Simulation summary

Cd1 Se7 Zn6 (space group R3m), +1.5% biaxial strain in the (0001) plane, other dimensions held | HSE06 | average electron effective mass: 0.12 m₀
Ir5 Mn1 Nb2 (space group Amm2) | PET-OMat-S (machine-learned potential) | V/N: 15.0 A^3/atom
CdZn5Se4Te2 (space group P31m) | r2SCAN | average electron effective mass: 0.12 m₀
Ti2W2Co2NiPt (space group Cmmm) | SevenNet-0 (machine-learned potential) | ΔHf: -0.32 eV per atom
LaPd (space group Cmcm) | LDA | theoretical band gap: 0.00 eV
Al1 Li1 Mg2 Se4 (space group I-4) | LDA | theoretical smallest direct gap: 2.404 eV
PtGe3SSe3 (space group Cm) | r2SCAN (remark: doubtful: it relaxed to a cell whose proportions differ from the given one's by over 8%) | ΔHf: -0.18 eV per atom
Al2 Mn1 O6 Ti1 (space group R3), +1% biaxial strain in the (0001) plane | HSE06 (remark: not the ground state) | theoretical band gap: 3.38 eV
Mn1 S2 (space group P63mc), -1.2% biaxial strain in the (0001) plane | optPBE-vdW | V/N: 18.6 A^3/atom [experiment: unstrained Mn1 S2 (Pa-3): volume 18.76 Å³/atom (diffraction)]
Y3PdZn2 (space group P4/mmm) | PBEsol | ΔHf: -0.54 eV per atom
Pt2 Si3 (space group P63/mmc), +1% uniaxial strain along [11-20], other dimensions held | PBEsol | electronic density of states near the Fermi level (within about 0.2 eV): 0.294 states/eV per atom | E(ε) − E(0): 1.127 meV atom⁻¹ | σ (uniaxial, tension positive): 2.282 GPa
Ca2 La1 Pd1 Pt2 Sn3 (space group Amm2) | PET-OMat-S (machine-learned potential) | lowest zone-center optical phonon frequency (negative if imaginary): 66.47 1/cm
CoInSn (space group F-43m) | MS-PBEl | theoretical band gap: 0.00 eV
As1 Nd1 P1 Ru2 (space group I4mm) | PET-OMat-S (machine-learned potential) | lowest zone-center optical phonon frequency (negative if imaginary): 92.66 1/cm
Cd1 Mg2 O6 Sn3 (space group Cm), +6.75% shear strain between [100] and [010] | vdW-DF2 | average electron effective mass: 0.36 m₀
O10 P3 Pb2 (space group Cm) | vdW-DF-C09 (remark: doubtful: it includes the strain energy of another functional's geometry) | ΔHf: -1.90 eV per atom
ordered AgGaSe0.5Te1.5 (space group Fmm2) | PET-MAD-S 1.6 (machine-learned potential) | V/N: 25.4 A^3/atom
CoNi (space group R-3m), at 9 GPa | PBEsol | V/N: 10.0 A^3/atom
Al5 As2 N2 P1 (space group R3m) | r2SCAN | electronic density of states near the Fermi level (within about 0.2 eV): 0.036 states/eV per atom
B6 Cr1 Nb1 Ta4 (space group P2/m) | PET-OMat-S (machine-learned potential) | V/N: 11.7 A^3/atom
Fe2 Ir4 Pt3 (space group C2/m) | PET-OMat-S (machine-learned potential) (remark: not the ground state) | incompressibility: 214 GPa
La4 O1 Si2 (space group I4/mmm) | PBEsol | V/N: 25.8 A^3/atom
I1 K1 Ni1 O6 (space group P312), +1.2% uniaxial strain along [0001] | RS-DDH | strong-absorption edge at α = 10 × 10⁴ cm⁻¹: 3.734 eV | 589 nm reflectivity: 12.87 % | optical constant n at 589 nm: 2.119 | absorption index k at 589 nm: 0.000 | optical constant n at 193 nm: 1.782 | absorption index k at 193 nm: 0.885
brannerite-type CdV2O6 | PET-MAD-S 1.6 (machine-learned potential) | V/N: 11.9 A^3/atom [experiment: volume 12.01 Å³/atom (diffraction)]
Hg3TeSe2 (space group Cmc21), -3% uniaxial strain along [001] | r2SCAN | maximum distance from Se to its first-shell neighbors: 2.686 Å | ⟨ε⊥⟩: 0.946 %
Al1 Co4 Mn2 Si1 (space group R-3m) | PBEsol | elastic stiffness constant C13: 117.8 GPa | elastic stiffness constant C33: 457.1 GPa | elastic stiffness constant C44: 102.2 GPa | largest atomic spin magnetic moment: 2.736 μ_B | Poisson's ratio (Voigt–Reuss–Hill average): 0.281 | longitudinal sound speed in the polycrystalline material: 7.139 km/s
ordered Mg0.5Zn0.5GaAlO4 (space group Imm2) | r2SCAN | average electron effective mass: 0.32 m₀
Ge3SeTe2 (space group Pmmn), -1% biaxial strain in the (100) plane | r2SCAN | V/N: 25.4 A^3/atom
Ag3 Pd4 Ta2 (space group C2/m) | PBEsol | ΔHf: -0.19 eV per atom
Al7 Pt5 (space group Amm2) | PBEsol | theoretical density: 10.79 g cm⁻³ | average nearest-neighbor distance ⟨dNN⟩: 2.544 Å | lattice parameter a: 3.828 Å | lattice parameter b: 5.712 Å | unit-cell edge length c: 16.39 Å | mean distance between the platinum site and the 12 closest atoms: 2.783 Å
Br3 C3 N3 (space group C2/c), on the lattice of C3Cl3N3 | r2SCAN+D3(BJ) (remark: doubtful) | directionally averaged hole effective mass (harmonic mean): 1.212 m₀
Cs2 F6 Sb1 (space group Fm-3m) | mBEEF | ΔHf: -2.73 eV per atom